Simulation summary

Q: What does optB88-vdW give for SeO2 [P42/mbc]?
A: The theoretical lowest direct bandgap is 2.803 eV.

Task: estimate the revM06 result for ordered Cd<sub>0.6</sub>Zn<sub>0.4</sub>Te<sub>0.8</sub>Se<sub>0.2</sub> [Cm] (P = 1.5 GPa).
Answer: theoretical lowest direct bandgap 3.017 eV

Q: What does vdW-DF-C09 give for C18H14N2S4 [P21/c] (-1% biaxial strain in the (100) plane)?
A: The theoretical lowest direct bandgap is 2.414 eV.

Q: What does optB86b-vdW give for CBr<sub>2</sub>Se<sub>4</sub> [Pna2<sub>1</sub>]?
A: The theoretical lowest direct bandgap is 1.648 eV.

Q: What does HSE12 give for Ga<sub>4</sub>Al<sub>3</sub>P<sub>3</sub>As<sub>4</sub> [Imm2]?
A: The theoretical lowest direct bandgap is 2.243 eV.

Task: estimate the HSE06+D3 result for zirconium(IV) selenide [R-3m].
Answer: theoretical lowest direct bandgap 1.887 eV, arithmetic mean of the Voigt and Reuss shear moduli 13.49 GPa, polycrystalline Young's modulus (Hill) 34.45 GPa, C<sub>11</sub> 111.5 GPa, C<sub>12</sub> 21.61 GPa and C<sub>13</sub> 4.89 GPa
When ZrSe2 (P-3m1) is measured, the smallest direct gap is 1.61 eV.

Q: What does r2SCAN+rVV10 give for SnMgS<sub>2</sub> [R-3m] (P = 1.5 GPa)?
A: The theoretical lowest direct bandgap is 1.224 eV.

Task: estimate the r2SCAN+rVV10 result for tungsten(IV) selenide [P-6m2].
Answer: theoretical lowest direct bandgap 1.629 eV
In experiments on WSe2 (P63/mmc), the smallest direct gap is 1.69 eV (as the energy of the A exciton, extrapolated to 0 K, by reflectance contrast spectroscopy, on a flake 20 nm thick).

Task: estimate the DFT-LDA result for SnGeSi<sub>4</sub> [P3m1].
Answer: theoretical lowest direct bandgap 0.335 eV

Task: estimate the HSE06+D3 result for C<sub>6</sub>H<sub>5</sub>NO<sub>2</sub> [P-1] (P = 0.5 GPa).
Answer: theoretical lowest direct bandgap 4.456 eV

Task: estimate the GW (G₀W₀@HSE06) result for C<sub>20</sub>H<sub>20</sub>S<sub>2</sub> [P-1] (P = 2 GPa).
Answer: theoretical lowest direct bandgap 4.482 eV

Task: estimate the r2SCAN+D3(BJ) result for SnS2 [R-3m] (+1% biaxial strain in the (10-10) plane).
Answer: theoretical lowest direct bandgap 1.996 eV
Measurements on unstrained SnS2 (CdI2 type (C6), P-3m1) find a smallest direct gap of 2.88 eV (direct transition, optical absorption).

Task: estimate the DFT-LDA result for KInF<sub>3</sub> [R-3].
Answer: theoretical lowest direct bandgap 3.206 eV

Task: estimate the r2SCAN meta-GGA result for Pb3SnSeTe2S [Pmm2] (+1.6% biaxial strain in the (001) plane, other dimensions held).
Answer: theoretical lowest direct bandgap 0.417 eV

Task: estimate the HSE06 hybrid DFT result for AgCdAlTe3 [Cm].
Answer: theoretical lowest direct bandgap 1.294 eV

Q: What does MVS give for α-silver gallate ((0001) in-plane biaxial strain of +2.25%)?
A: The theoretical lowest direct bandgap is 2.510 eV.
Measurements on unstrained AgGaO2 (β, cristobalite structure, Pna21) find a band gap of 2.18 eV.

Q: What does HISS give for Ba<sub>2</sub>ZnS<sub>3</sub> [Pnma]?
A: The theoretical lowest direct bandgap is 3.299 eV.
When it is measured, the band gap is 3.18 eV (powder, optical absorption spectrum).

Task: estimate the GW (G₀W₀@r2SCAN) result for Mg<sub>2</sub>ZnSe<sub>2</sub>Te [I-4m2] (sheared by +2.25% between the [100] and [001] axes).
Answer: theoretical lowest direct bandgap 3.199 eV

Q: What does LDA+SOC give for a 2D sheet of GeSSe (constrained to the SnSSe lattice)?
A: The theoretical lowest direct bandgap is 0.616 eV.

Q: What does B3PW91 give for cinnabar cadmium(II) telluride (sheared by +4.5% between the [11-20] and [1-100] axes) (remark: doubtful)?
A: The theoretical lowest direct bandgap is 1.324 eV.
Experimentally, unstrained CdTe (F-43m) has a band gap of 1.5 eV (bulk).

Q: What does evGW0@r2SCAN give for Li<sub>4</sub>Sr<sub>4</sub>Bi<sub>3</sub>Sb [I4mm] (-0.75% axial strain in the [100] direction)?
A: The theoretical lowest direct bandgap is 1.386 eV.

Task: estimate the HSEsol result for ordered Si<sub>0.5</sub>Ge<sub>0.5</sub>O<sub>2</sub> [I-4].
Answer: theoretical lowest direct bandgap 6.786 eV

Task: estimate the B1WC result for Ba<sub>3</sub>Y<sub>2</sub>MoO<sub>9</sub> [P-3m1].
Answer: theoretical lowest direct bandgap 3.339 eV

Task: estimate the HSE06+D3 result for monochlorogermane [Cmc2<sub>1</sub>].
Answer: theoretical lowest direct bandgap 6.278 eV

Task: estimate the r2SCAN+rVV10 result for ordered BiInSe<sub>1.5</sub>Te<sub>1.5</sub> [R3m].
Answer: theoretical lowest direct bandgap 0.891 eV

Q: What does HSE06 hybrid DFT give for CdGa2GeAs4 [I-42m]?
A: The theoretical lowest direct bandgap is 0.815 eV.

Task: estimate the r2SCAN0 result for ordered Rb<sub>0.5</sub>K<sub>0.5</sub>CuH<sub>2</sub> [F-43m].
Answer: theoretical lowest direct bandgap 4.802 eV

Task: estimate the HSE06 hybrid DFT result for MgHgZn<sub>4</sub>Te<sub>6</sub> [P3m1].
Answer: theoretical lowest direct bandgap 1.383 eV

Q: What does evGW0@r2SCAN give for ordered Cs<sub>0.5</sub>Na<sub>0.5</sub>O [C2/c]?
A: The theoretical lowest direct bandgap is 4.506 eV.

Q: What does CAM-B3LYP give for ScGa<sub>2</sub>BN<sub>4</sub> [R3m]?
A: The theoretical lowest direct bandgap is 6.956 eV.

Task: estimate the r2SCAN meta-GGA result for PtSeBr [C2/m].
Answer: theoretical lowest direct bandgap 1.584 eV

Q: What does GW (G₀W₀@r2SCAN) give for Na<sub>2</sub>ZnSnSe<sub>4</sub> [I-42m] (P = 4 GPa)?
A: The theoretical lowest direct bandgap is 3.045 eV.